How well do first-principles methods describe LiReO4 (P-1)?

Volume. In the lab it is 14.47 Å³/atom (diffraction). Calculations give 14.38 Å³/atom with r²SCAN.

Density. Measurements give 4.81 g/cm³. Calculations give 4.95 g/cm³ with r²SCAN.